Within M08-HX, BTe (Fmm2) (+2.25% shear strain between [010] and [100]) (remark: doubtful: the k-points may have missed a band edge, or a crossing of bands) is found to have a computed smallest valence-to-conduction band gap at the same k-point of 5.414 eV.

Bi₂SeTe₂ (#160) was studied in HSE06 hybrid DFT, where its computed smallest valence-to-conduction band gap at the same k-point equals 0.863 eV. In the lab, Bi2SeTe2 (kawazulite, rhombohedral tetradymite-type, R-3m) shows a band gap of 0.3 eV (single crystal, 295 K, infrared reflectance with Kramers-Kronig analysis).

Within RS-DDH, In₂O₄Yb (#12) (sheared by +4.5% between the [0001] and [11̄00] axes) (remark: 4f levels left out) is found to have a computed smallest valence-to-conduction band gap at the same k-point of 2.183 eV.

C8H6BrN3O2 (P-1) (+2.4% biaxial strain in the (001) plane) was studied in DD-r²SCANH, where its computed smallest valence-to-conduction band gap at the same k-point equals 5.572 eV.

Within PBE0, Hf3ZrS6Se2 (C2/m) is found to have a computed smallest valence-to-conduction band gap at the same k-point of 2.072 eV.

La3AsS3 (P21/m) (-1.6% uniaxial strain along [001]) was studied in SCAN0, where its computed smallest valence-to-conduction band gap at the same k-point equals 1.659 eV.

Within M06-SX, C28H14Br2N4 (P-1) is found to have a computed smallest valence-to-conduction band gap at the same k-point of 0.481 eV.

Te (#152) (sheared by +1.8% between the [112̄0] and [11̄00] axes) was studied in HSE06 hybrid DFT, where its computed smallest valence-to-conduction band gap at the same k-point equals 1.007 eV, its energy relative to the unstrained structure equals 0.271 meV atom⁻¹ and its shearing stress (τ) equals 0.145 GPa. When unstrained Te (trigonal, P3121) is measured, the band gap is 0.32 eV (quoted from earlier literature).

Within HSE12, CNNa (#160) is found to have a computed smallest valence-to-conduction band gap at the same k-point of 7.733 eV.

Within MS1, OScSi (#166) (lattice fixed to that of YSiO) is found to have a computed smallest valence-to-conduction band gap at the same k-point of 1.119 eV.

Within HSEsol, ordered Ge₂Si₂H₃Cl₅ (#2) is found to have a computed smallest valence-to-conduction band gap at the same k-point of 4.900 eV.

CGeO₄ (#82) was studied in QSGW, where its computed smallest valence-to-conduction band gap at the same k-point equals 9.890 eV and its median photon energy of the optical transitions equals 16.89 eV.

C₈H₁₂ (#15) (at 4 GPa) was studied in HSE06+D3(BJ), where its computed smallest valence-to-conduction band gap at the same k-point equals 7.362 eV and its hole effective mass (harmonic mean over directions) equals 4.222 m0.

C₈H₆N₂O₂S₄ (#2) (at 6 GPa) was studied in HSE06+D3, where its computed smallest valence-to-conduction band gap at the same k-point equals 1.360 eV and its hole effective mass (harmonic mean over directions) equals 0.425 m0.

Within DFT-LDA, Mo₃S₂Se₄ (#156) is found to have a computed smallest valence-to-conduction band gap at the same k-point of 0.664 eV.

CsKNaAs (P-3m1) (on the lattice of CsKNaP) was studied in r²SCAN0, where its computed smallest valence-to-conduction band gap at the same k-point equals 1.806 eV.

Al₃Ga₂NP₄ (#160) was studied in GW (G0W0@HSE06), where its computed smallest valence-to-conduction band gap at the same k-point equals 1.428 eV.

Within HSE06 hybrid DFT, chalcopyrite AlCuS₂ (+1% (110) biaxial strain) is found to have a computed smallest valence-to-conduction band gap at the same k-point of 3.129 eV and a median photon energy of the optical transitions of 7.799 eV. When unstrained AlCuS2 (chalcopyrite, I-42d) is measured, the band gap is 3.49 eV.

Within HSE06 hybrid DFT, Pb₇STe₆ (#12) is found to have a computed smallest valence-to-conduction band gap at the same k-point of 1.065 eV.

Within GW (G0W0@PBE), F₆Mo (#229) (at 6 GPa) is found to have a computed smallest valence-to-conduction band gap at the same k-point of 8.213 eV.

BiNbO₄ (#36) (ε_[100] = +2%, uniaxial) was studied in DFT (PBEsol), where its computed smallest valence-to-conduction band gap at the same k-point equals 2.682 eV. Measurements on BiNbO4 (P-1) find an optical gap of 3.36 eV (at an unstated temperature, by diffuse reflectance, on a polycrystal).

AlKSe₂ (#122) (at 6 GPa) was studied in GW (G0W0@r²SCAN), where its computed smallest valence-to-conduction band gap at the same k-point equals 4.512 eV.

ordered KInI₀.₅Br₂.₅ (#1) was studied in GW (G0W0@HSE06), where its computed smallest valence-to-conduction band gap at the same k-point equals 2.939 eV.

Within HSE06 hybrid DFT, AsCdGaSe (#160) (lattice fixed to that of CdGaSbSe) is found to have a computed smallest valence-to-conduction band gap at the same k-point of 0.289 eV.